DFT results

- In₃AlP₃As in Amm2, no. 38, under biaxial strain of +2.4% in the (010) plane: SCAN+rVV10 calculated smallest direct gap 0.922 eV
- Rb₂La₂SSe₃ in P3m1, no. 156: hybrid DFT (HSE06) calculated smallest direct gap 3.472 eV, hole mass (harmonic mean over directions) 0.772 m_e
- Mg₂Zn₂S₃Te in P3m1, no. 156, pressurized to 4 GPa: DFT-PBEsol (remark: doubtful: the gap is so narrow that the bands may be crossed or inverted) calculated smallest direct gap 0.087 eV
- K₂BaSrI₆ in R3, no. 146, under biaxial strain of -1.5% in the (0001) plane: r2SCAN0 calculated smallest direct gap 6.183 eV
- Rb₂Sr₂AsSb in P4mm, no. 99: M06 calculated smallest direct gap 2.297 eV
- ThOHI in R-3m, no. 166: r2SCAN+D4 calculated smallest direct gap 3.437 eV
- InGa₃As₄ in Pm, no. 6: evGW0@r2SCAN calculated smallest direct gap 0.942 eV [measured: In0.25Ga0.75As (alloy, F-43m): band gap = 1.18 eV (film, strained on GaAs, optical measurement)]
- SrCaHf₂O₆ in Imm2, no. 44: DD-PBE0 calculated smallest direct gap 6.443 eV
- MgZn₅Te₆ in P3m1, no. 156, under biaxial strain of -0.8% in the (10-10) plane: TPSSh calculated smallest direct gap 2.119 eV
- CsYSeTe in R3m, no. 160: PBE0 calculated smallest direct gap 3.473 eV
- CsGaBr₃ in C2/m, no. 12: hybrid DFT (HSE06) calculated smallest direct gap 4.036 eV
- Pb₄CdSTe₄ in R-3m, no. 166, under biaxial strain of +1.6% in the (0001) plane: hybrid DFT (HSE06) calculated smallest direct gap 1.035 eV, energy relative to the unstrained cell 3.394 meV/atom, mean in-plane stress, positive in tension 1.063 GPa
- 3R-WS₂ in R3m, no. 160, [11-20]–[1-100] shear strain: +1.2%: mTASK calculated smallest direct gap 2.159 eV [measured: unstrained WS2 (3R, R3m): smallest direct gap = 2.06 eV (77 K, A exciton transition energy, exciton binding not added)]
- 2H-SnS₂: DD-r2SCANH calculated smallest direct gap 2.999 eV [measured: smallest direct gap = 2.88 eV (CdI2 type, single crystal, forbidden direct transitions, optical absorption)]
- SrHfO₃ in R-3, no. 148: hybrid DFT (HSE06) calculated smallest direct gap 6.280 eV [measured: SrHfO3 (Pnma): band gap = 6.1 eV (film, spectroscopic ellipsometry)]
- CaC2-type BaO₂: revPBE0 calculated smallest direct gap 4.674 eV
- LiC in Immm, no. 71: WC calculated smallest direct gap 3.156 eV
- NaHS in Cmcm, no. 63: r2SCANh calculated smallest direct gap 4.369 eV
- MgCdSSe in P3m1, no. 156, biaxially strained by +3% in the (0001) plane, cell otherwise fixed: AM05 calculated smallest direct gap 1.265 eV
- NbBiO₅ in P4/n, no. 85: DFT (LDA) calculated smallest direct gap 0.656 eV
- Ba3Sc4O9 in R-3: hybrid DFT (HSE06) calculated smallest direct gap 5.282 eV
- PbTa2O6 in P4/mmm, +0.75% uniaxial strain along [001]: hybrid DFT (HSE06) calculated smallest direct gap 3.797 eV
- CsBe₄P₃ in P4/mmm, no. 123: hybrid DFT (HSE06) calculated smallest direct gap 1.568 eV
- scheelite-type CaWO₄, pressurized to 6 GPa: hybrid DFT (HSE06) calculated smallest direct gap 5.789 eV
- 2H-MoTe₂, biaxially strained by +2% in the (0001) plane, cell otherwise fixed: rev-vdW-DF2 calculated smallest direct gap 0.891 eV [measured: MoTe2 (P63/mmc): smallest direct gap = 1.06 eV (roughly, as the A exciton's energy, at an unstated temperature, by spectroscopic ellipsometry, on exfoliated multilayer flakes)]
- MgZn3S2Te2 in C2, +1.6% uniaxial strain along [100]: GW (G0W0 from r2SCAN) calculated smallest direct gap 2.977 eV
- Ba₂InO₃F in P4/nmm, no. 129, under biaxial strain of -1% in the (001) plane: DD-PBE0 calculated smallest direct gap 5.541 eV
- Cs₂SCl₄Br₂ in I4/mmm, no. 139: WC calculated smallest direct gap 2.041 eV
- KTiF₅ in Immm, no. 71, with the lattice vectors of KZrF₅: HSEsol calculated smallest direct gap 6.310 eV
- Pb₂Be₄S₃Se₃ in P3m1, no. 156, with the lattice vectors of Hg₂Be₄S₃Se₃: HISS+SOC calculated smallest direct gap 0.704 eV
- Ga3BP4 in P-4m2, +2.25% biaxial strain in the (001) plane, other dimensions held: GW (G0W0 from HSE06) calculated smallest direct gap 1.727 eV
- Cd₂MgSTe₂ in Imm2, no. 44: hybrid DFT (HSE06) calculated smallest direct gap 1.763 eV